First-principles data

formula & symmetry & functional & remark & result & experiment \\
\hline
Sc₁₁Ga₂₀OsO₄₈ & #1 & r²SCAN & the magnetic order is undecided & largest local moment 0.57 Bohr magnetons; spontaneous magnetization 0.01 T; FM stabilisation energy against the most favourable competing order 0.0 meV per magnetic atom & - \\
Ca₇ScTa₃₂O₈₈ & #149 & r²SCAN & the magnetic order is undecided & largest local moment 0.02 Bohr magnetons; spontaneous magnetization 0.01 T; unsigned degree of spin polarisation at E_F 33 % & - \\
Hf₃MnFe₈ & #160 & r²SCAN & - & largest local moment 3.65 Bohr magnetons; spontaneous magnetization 1.32 T; unsigned degree of spin polarisation at E_F 5 %; FM stabilisation energy against the most favourable competing order 81 meV per magnetic atom & - \\
AgCrSe₂ & #160 & r²SCAN & - & largest local moment 2.93 Bohr magnetons; spontaneous magnetization 0.00 T; FM stabilisation energy against the most favourable competing order -2 meV per magnetic atom & ordered moment 2.7 μB (for Cr, neutron diffraction), saturation moment per atom 0.7 μB (hexagonal delafossite-type, polar R3m, single crystal, in a saturating field, pulsed-field magnetization) \\
V₂FeB₂ & #127 & r²SCAN & - & largest local moment 2.11 Bohr magnetons; spontaneous magnetization 0.00 T; unsigned degree of spin polarisation at E_F 0.00 %; FM stabilisation energy against the most favourable competing order -44 meV per magnetic atom & - \\
Fe5Ga2Si & P4/mmm & r²SCAN & - & largest local moment 2.84 Bohr magnetons; spontaneous magnetization 1.40 T; unsigned degree of spin polarisation at E_F 49 %; FM stabilisation energy against the most favourable competing order 9 meV per magnetic atom & - \\
Gd₇InV₈F₄₈ & #225 & r2SCAN+U & the magnetic order is undecided & largest local moment 6.85 Bohr magnetons; spontaneous magnetization 0.34 T; FM stabilisation energy against the most favourable competing order -2 meV per magnetic atom & - \\
CrTiN2 & R-3m & r2SCAN+rVV10 & - & largest local moment 2.21 Bohr magnetons; spontaneous magnetization 0.65 T; unsigned degree of spin polarisation at E_F 82 %; FM stabilisation energy against the most favourable competing order 132 meV per magnetic atom & - \\
CeTe₂S & #63 & r2SCAN+rVV10 & the magnetic order is undecided & largest local moment 0.97 Bohr magnetons; spontaneous magnetization 0.00 T; unsigned degree of spin polarisation at E_F 0.00 % & - \\
Zr4CoCu3 & Pmm2 & r²SCAN & - & largest local moment 1.08 Bohr magnetons; spontaneous magnetization 0.00 T; unsigned degree of spin polarisation at E_F 0.00 %; FM stabilisation energy against the most favourable competing order -35 meV per magnetic atom & - \\
Sc₂Zr₃N₄ & #164 & revTPSS & the magnetic order is undecided & largest local moment 0.05 Bohr magnetons; spontaneous magnetization 0.03 T; unsigned degree of spin polarisation at E_F 27 % & - \\
VCr & #221 & r²SCAN & - & largest local moment 1.69 Bohr magnetons; spontaneous magnetization 0.33 T; unsigned degree of spin polarisation at E_F 66 % & - \\
Sc12Ni6Al & Im-3 & r2SCAN+rVV10 & the magnetic order is undecided & largest local moment 0.06 Bohr magnetons; spontaneous magnetization 0.07 T; unsigned degree of spin polarisation at E_F 23 %; FM stabilisation energy against the most favourable competing order 3 meV per magnetic atom & - \\
GdFeO3-type TbVO₃ & - & r2SCAN+U & 4f moments left out & largest local moment 1.47 Bohr magnetons; spontaneous magnetization 0.00 T; FM stabilisation energy against the most favourable competing order -27.5 meV per magnetic atom & ordered moment 7.89 μB (single crystal, for Tb, 9.5 K, single-crystal neutron diffraction) \\
Fe₅IrSi₂ & #115 & r²SCAN & - & largest local moment 2.82 Bohr magnetons; spontaneous magnetization 1.46 T; unsigned degree of spin polarisation at E_F 26 %; FM stabilisation energy against the most favourable competing order 53 meV per magnetic atom & - \\
La₃Cu₂₈GeO₄₈ & #8 & r2SCAN+U & - & largest local moment 0.86 Bohr magnetons; spontaneous magnetization 0.02 T & - \\
Ce₄OsIr & #15 & r2SCAN+rVV10 & the magnetic order is undecided & largest local moment 0.75 Bohr magnetons; spontaneous magnetization 0.28 T; unsigned degree of spin polarisation at E_F 49 %; FM stabilisation energy against the most favourable competing order 0.0 meV per magnetic atom & - \\
MnBr₂ & #164 & r2SCAN+rVV10 & - & largest local moment 4.49 Bohr magnetons; spontaneous magnetization 0.00 T; FM stabilisation energy against the most favourable competing order -4 meV per magnetic atom & ordered moment 5 μB (CdI2 type, for Mn) \\
LiNiBO₃ & #174 & r2SCAN+U & the magnetic order is undecided & largest local moment 1.67 Bohr magnetons; spontaneous magnetization 0.14 T; FM stabilisation energy against the most favourable competing order -5 meV per magnetic atom & - \\
GdGaF6 & R-3 & r²SCAN & the magnetic order is undecided & largest local moment 6.85 Bohr magnetons; spontaneous magnetization 0.67 T; FM stabilisation energy against the most favourable competing order 0.0 meV per magnetic atom & - \\
NaNiAsO4 & R-3 & GGA-PBEsol & - & largest local moment 1.52 Bohr magnetons; spontaneous magnetization 0.00 T; FM stabilisation energy against the most favourable competing order -21 meV per magnetic atom & - \\
Y₃MnAu₅ & #148 & r²SCAN & the magnetic order is undecided & largest local moment 4.21 Bohr magnetons; spontaneous magnetization 0.00 T; unsigned degree of spin polarisation at E_F 0.00 %; FM stabilisation energy against the most favourable competing order -4 meV per magnetic atom & - \\
HfVGe & #129 & r2SCAN+rVV10 & the magnetic order is undecided & largest local moment 0.60 Bohr magnetons; spontaneous magnetization 0.00 T; unsigned degree of spin polarisation at E_F 0.00 %; FM stabilisation energy against the most favourable competing order -2 meV per magnetic atom & - \\
Na₈Tl₇Ni₈(BF₄)F₄₄ & #1 & HSE & the magnetic order is undecided & largest local moment 1.76 Bohr magnetons; spontaneous magnetization 0.00 T; FM stabilisation energy against the most favourable competing order 0.0 meV per magnetic atom & - \\